Computed values

1. BGO (Bi4Ge3O12): DFT (LDA) bulk elastic modulus 65 GPa
2. As2Zn (No. 14), on the r2SCAN structure: r2SCANh computed smallest direct band-gap energy E_g,dir 0.95 eV; vs observed: band gap = 0.92 eV
3. delafossite CuFeO2 (No. 166): PBE+D3 mean atomic volume 11.3 Å³ per atom; vs observed: volume = 11.41 Å³/atom (diffraction)
4. B19 MoPt: DFT-HSE06 mean atomic volume 14.9 Å³ per atom
5. BaHo2O5Zn (No. 62): revPBE lattice parameter a 12.455 angstrom, cell length b 5.765 angstrom, c-axis length 7.171 angstrom; vs observed: a = 7.071, b = 12.342, c = 5.712 Å (orthorhombic green phase (BaY2CuO5 type), (Pbnm setting, x-ray powder Rietveld refinement, on the paper's own axes)
6. beta-GaLiO2: optB88-vdW elastic stiffness constant C33 160 GPa, elastic stiffness constant C44 48.6 GPa, elastic stiffness constant C66 50.5 GPa
7. permingeatite (Cu3SbSe4): SCAN ΔE_f -0.20 eV per atom; vs observed: formation enthalpy = -178.6 kJ/mol (powder, 298 K, EMF)
8. Tl-2212 (Ba2CaCu2O8Tl2): optB86b-vdW net magnetic moment μ 0.00 μB/atom
9. tiemannite (HgSe): SCAN lattice parameter a 6.147 angstrom; vs observed: a = 6.084 Å (zincblende, 298 K)
10. alpha-alane (AlH3): revPBE+D3 lattice parameter a 4.273 angstrom, c-axis length 11.677 angstrom; vs observed: a = 4.449, c = 11.804 Å (α)
11. A15 Cr3Si: DFT (LDA) ΔE_f -0.41 eV per atom; vs observed: formation enthalpy = -138.1 kJ/mol (A15)
12. LaRh (Cmcm): optB86b-vdW ΔE_f -0.72 eV per atom; vs observed: formation enthalpy = -113 kJ/mol, or -0.584 eV/atom (298 K, high temperature calorimetry)
13. θ-CFe3: MACE-MPA-0 (a learned potential that was trained on PBE), at its own relaxed structure and not DFT's ΔE_f 0.06 eV per atom; vs observed: formation enthalpy = 25.1 kJ/mol (298 K)
14. scheelite-type BaWO4 (I41/a): optB88-vdW lattice parameter a 5.644 angstrom, c-axis length 12.718 angstrom; vs observed: a = 5.629, c = 12.728 Å (polycrystal, 97% dense, X-ray diffraction at room temperature)
15. B6Ba (No. 221): revPBE lattice parameter a 4.292 angstrom; vs observed: a = 4.268 Å (diffraction)
16. tetragonal Mn2Sb (No. 129): PET-OMATPES (a learned potential that was trained on r2SCAN), at its own relaxed structure and not DFT's ΔE_f -0.23 eV per atom; vs observed: formation enthalpy = -27.6 kJ/mol (powder, 298 K, high-temperature direct synthesis calorimetry)
17. InSb2S4Cl (C2/m): r2SCAN+rVV10, corrected for spin-orbit coupling ΔE_f -0.61 eV per atom
18. wurtzite-stannite CdGeLi2S4: MS2 lattice parameter a 7.754 angstrom, cell length b 6.814 angstrom, c-axis length 6.380 angstrom; vs observed: a = 7.737, b = 6.85, c = 6.369 Å (single crystal, 295 K, single-crystal X-ray diffraction, on the paper's own axes)
19. YCl3 (C2/m): r2SCAN+D3 computed band-gap energy 5.09 eV
20. delafossite CuInO2 (No. 166): DFT-r2SCAN (remark: the highest polar mode's) TO phonon frequency at Γ 616 cm^-1
21. hexagonal B2Mg: LAK elastic stiffness constant C33 284 GPa, elastic stiffness constant C44 80.4 GPa, elastic stiffness constant C66 203 GPa
22. CdMoO6Te (No. 113): PBE+D3 (remark: D3 may have made this false) lattice parameter a 5.298 angstrom, c-axis length 9.084 angstrom; vs observed: a = 5.284 Å (tetragonal)
23. ILi (No. 225): DFT (LDA) elastic stiffness constant C33 48.7 GPa, elastic stiffness constant C44 16.9 GPa, elastic stiffness constant C66 16.9 GPa; vs observed: C44 = 14 GPa (rocksalt, 298 K, room-temperature data)
24. ThCr2Si2-type As2LaPd2: HSEsol ΔE_f -1.13 eV per atom
25. black orthorhombic CsI3Pb: rev-vdW-DF2 mean atomic volume 46.9 Å³ per atom; vs observed: volume = 44.39 Å³/atom (293 K, diffraction)
26. alpha-Zr: rev-vdW-DF2 mean atomic volume 22.9 Å³ per atom; vs observed: volume = 23.28 Å³/atom (diffraction)
27. Rh (Fm-3m): optB86b-vdW mean atomic volume 13.8 Å³ per atom; vs observed: volume = 13.75 Å³/atom (diffraction)
28. Cl2Yb (No. 61): DFT-r2SCAN lattice parameter a 6.647 angstrom, cell length b 13.002 angstrom, c-axis length 6.896 angstrom; vs observed: a = 6.7, b = 13.18, c = 6.96 Å (diffraction, on the paper's own axes)
29. InPd2Zr (No. 225): DFT (LDA) lattice parameter a 6.475 angstrom; vs observed: a = 6.536 Å (polycrystal, powder XRD)
30. Hf5Sn3 (No. 193): LAK mean atomic volume 22.6 Å³ per atom; vs observed: volume = 22.19 Å³/atom (diffraction)
31. AlB2-type B2U: DFT-HSE06 spin magnetic moment μ_S on the uranium atom 1.09 μ_B
32. Mo4O15Y2 (No. 14): r2SCAN+D4 ΔE_f -2.63 eV per atom